At the MACE-MPA-0 (machine-learned potential) level, InAl<sub>5</sub>N<sub>5</sub>Sb [P3m1] shows a bulk modulus of 107 GPa. At the LDA level, WMoTe<sub>4</sub> [P-6m2] shows a volume of 24.2 Å³ per atom. According to PBE, y-Y<sub>2</sub>Si<sub>2</sub>O<sub>7</sub> has a computed smallest direct gap of 5.342 eV. According to PBEsol, Ba2ZrNbO6 [P4/mmm] has an energy of formation of -3.15 eV per atom. At the r2SCAN level, InAl<sub>4</sub>Sb<sub>5</sub> [R3m] (under an applied pressure of 1 GPa) shows a lattice constant a of 4.399 Å, a lattice constant c of 53.82 Å, a density of 4.592 g/cm³, a mean distance to the nearest neighbour of 2.670 Å, a shortest distance from In to its first shell of neighbours of 2.756 Å and a longest distance from In to its first shell of neighbours of 2.808 Å. According to PBEsol, Sn<sub>3</sub>Sb<sub>2</sub> [Pn-3m] ((001) biaxial strain, ε = +1%) has an energy relative to the unstrained cell of 0.220 meV/atom and a mean in-plane stress, positive in tension of 0.164 GPa. According to PBEsol, TiWRuCu [P4mm] (fixed TiWAgCu cell) has a density of states within about 0.2 eV of the Fermi level of 0.712 states/eV per atom and a mean Fermi velocity of 3.201 10⁵ m/s. At the r2SCAN level, Nb4As3P [C2] (+1.6% biaxial strain in the (010) plane) shows a longest distance from Nb to its first shell of neighbours of 2.659 Å and a strain normal to the (010) plane of -1.388 %. According to PBE, Mg<sub>2</sub>Zn<sub>3</sub>S<sub>4</sub>Se [R3m] has a volume of 21.9 Å³ per atom. At the r2SCAN level, SnMgSi<sub>2</sub>O<sub>6</sub> [C2/c] shows a mean distance from the Mg site to its 4 nearest neighbours of 1.951 Å. At the PBE level, CsYCr<sub>2</sub>O<sub>6</sub> [P4/mmm] shows an energy of formation of -2.07 eV per atom. At the PBE level, Ba<sub>3</sub>HfTi<sub>2</sub>O<sub>9</sub> [Pmm2] shows a mean electron mass of 0.82 electron masses. According to optB88-vdW, Ni<sub>6</sub>GaSi [P4/mmm] ([110] axis strained uniaxially by +1%) has a computed band gap of 0.00 eV. At the HSE06@PBE level, a freestanding sheet of As<sub>2</sub>Se<sub>3</sub> shows an ionization potential of 5.54 eV. According to r²SCAN+D3(BJ), TiOCl [Pmmn] has a computed band gap of 0.00 eV. In the lab, TiOCl (Pmmn) shows a band gap of 2.0 eV (orthorhombic FeOCl type, optical spectroscopy). At the PBE level, BaSc<sub>4</sub>Si<sub>3</sub> [P4/mmm] shows a density of 3.495 g/cm³, a mean distance to the nearest neighbour of 2.845 Å, a lattice constant a of 4.600 Å, a lattice constant c of 9.013 Å and a mean distance from the Sc site to its 11 nearest neighbours of 3.164 Å. At the PET-OMAD-S (machine-learned potential) level, Sn<sub>2</sub>GePb [P3m1] shows a volume of 33.1 Å³ per atom. At the PBE+D3(BJ) level, 1T'-TaTe<sub>2</sub> ([100] axis strained uniaxially by -1.5%) shows a longest distance from Ta to its first shell of neighbours of 2.891 Å and a mean transverse strain of 0.345 %. At the LDA level, BP [P63/mmc] shows a lowest optical phonon at the zone centre (negative if imaginary) of 43.15 cm⁻¹. According to SCAN, LuPtSn [P-62m] has a density of states within about 0.2 eV of the Fermi level of 0.283 states/eV per atom. According to rVV10, SnF<sub>2</sub>Br<sub>2</sub> [Cmmm] has a lowest optical phonon at the zone centre (negative if imaginary) of 50.10 cm⁻¹. According to SevenNet-0 (machine-learned potential), geikielite (MgTiO<sub>3</sub>) has an energy relative to the C2/m structure of -49.81 meV/atom. At the PBEsol level, AgWO<sub>3</sub> [Pm-3m] shows a Poisson's ratio (Hill average) of 0.387, a longitudinal speed of sound in a polycrystal of 5.793 km/s, a transverse speed of sound in a polycrystal of 2.491 km/s and an elastic Debye temperature of 367.9 K. According to LDA, Sc<sub>4</sub>InN<sub>5</sub> [C2/m] has a hole mass (harmonic mean over directions) of 0.521 m_e.